Calculated properties

Crystal	Space group	Case	experimental value	Method	Remark	Result
Si3GeSn2	P3m1	-	-	MACE-MPA-0 (machine-learned potential)	-	formation energy 0.1 eV per atom
GeBi2Te4	R-3m	two-dimensional structure, number of layers: 1	bulk GeBi2Te4 (R-3m): band gap 0.2 eV	hybrid DFT (HSE06)	-	calculated smallest direct gap 1.491 eV
Ti2CO	R-3m	(10-10) surface, 5.2 Å film	-	DFT-PBEsol	-	surface energy 3.1 J/m²
CsC8(10-10)	P6/mmm	17.2-Å-thick slab	-	DFT-PBEsol	-	work function 2.9 eV
zinc blende BeSe	-	neutral Se self-interstitial (Se_i), 32 atoms per supercell	undoped BeSe (adamantine, F-43m): band gap 4.3 eV (300 K)	PBE0	-	calculated widest gap near the Fermi level 3.252 eV; calculated gap between filled and empty levels 3.252 eV
alpha-Sr2CrO4(001)	I4/mmm	6.4-Å-thick slab	-	DFT (r2SCAN)	-	work function 3.1 eV
SiP	-	two-dimensional structure	-	DFT (r2SCAN)	-	electron affinity 3.9 eV
CoNi	P4/mmm	-	CoNi (alloy, Fm-3m): ordered moment 1.8 μB (for Co, neutron diffuse scattering)	DFT (LDA)	-	density of states within about 0.2 eV of the Fermi level 1.235 states/eV per atom; spin polarisation near the Fermi level -69.41 %; largest spin moment on one atom 1.589 μB
GaAlO3(0001)	R-3	8.8-Å-thick slab	-	DFT-PBEsol	-	electron affinity 3.0 eV
InTe	I4/mcm	-	band gap 0.22 eV (polycrystal, optical absorption)	DFT (r2SCAN)	-	calculated band gap 0.2 eV
ScInAl2O6	Cm	-	-	mBJ	-	calculated band gap 5.3 eV
TaNbCo4	F-43m	Al substituting for Co, 1 in 16	-	DFT-PBE	-	density of states within about 0.4 eV of the Fermi level 1.452 states/eV per atom; largest spin moment on one atom 0.002 μB
La2NiPd3Zn3Ge3	P3m1	-	-	PET-OMat-S (machine-learned potential)	-	bulk modulus 91 GPa
Pb2ZrTiO6	P4mm	Al replacing Pb (AlPb), 1-in-6 replacement	-	r2SCAN+rVV10	-	net spin moment of the cell 1 μB; largest spin moment on one atom 0.268 μB
Li4TaBiNb2O12	R3	-	-	SevenNet-0 (machine-learned potential)	doubtful: the cell and its end members may not have kept one structure	energy of mixing from Li2TaNbO6 and Li2BiNbO6 in the R3 structure 3.006 meV/atom
wurtzite AlAs(10-10)	P63mc	10.5-Å-thick slab	AlAs (zincblende, F-43m): electron affinity 3.5 eV (298 K)	DFT (LDA)	-	electron affinity 4.0 eV
In2AlPAs2(010)	Cm	8.3-Å-thick slab	-	DFT (LDA)	-	calculated smallest direct gap 1.312 eV
HfTiTe4	-	neutral Te vacancy (next to 2 Hf and 1 Ti) in a sheet, 36-atom cell, from the pure elements	-	rev-vdW-DF2	doubtful: it includes the strain energy of another functional's geometry	formation energy 2.3 eV
PbSi2N4	I-42d	-	-	LAK	-	calculated gap between filled and empty levels 1.268 eV
Ag4CuAl5	P-6m2	Cd substituting for Ag (site 1 of 2), 25% Cd	-	DFT (LDA)	-	density of states within about 0.4 eV of the Fermi level 0.298 states/eV per atom
CsMn2P2	I4/mmm	(101) surface, 11.1 Å film	-	DFT-PBE	-	magnetic moment 0.9 μB per atom
BiTaNbGe2Sb	Imm2	-	-	PBE+rVV10L	-	density of states within about 0.4 eV of the Fermi level 0.305 states/eV per atom
rhombohedral Al4C3	R-3m	-	volume 11.42 Å³/atom (diffraction)	DFT-PBEsol	-	volume 11 Å³ per atom
WMoTe4	-	two-dimensional structure	-	SevenNet-l3i5 (machine-learned potential)	-	formation energy -0.2 eV per atom